Simulation summary

Experimentally, unstrained NbSiAs (P4/nmm) has a band gap of 0 eV (a metal, no gap). At the PBEsol+SOC level, NbSiAs in P4/nmm, No. 129 (lattice fixed to that of NbSiSb) shows a computed bandgap energy of 0.0 eV. At the DFT (r2SCAN) level, RuNb2Ta2 in I4/mmm, No. 139 (remark: without LO-TO splitting) shows a highest optical phonon frequency at Γ of 257 cm⁻¹. At the optB88-vdW level, YAgTeSe in Cmm2 shows a mean atomic volume of 27 Å³ per atom. At the DFT (r2SCAN) level, Be3HgSe3Te in P3m1, No. 156 shows a density of 5.646 g/cm^3, an average nearest-neighbor distance ⟨d_NN⟩ of 2.319 Å, a unit-cell parameter a of 3.556 Å, a c lattice constant of 15.90 Å and an average distance from the Be site to its 4 nearest neighbors of 2.229 Å.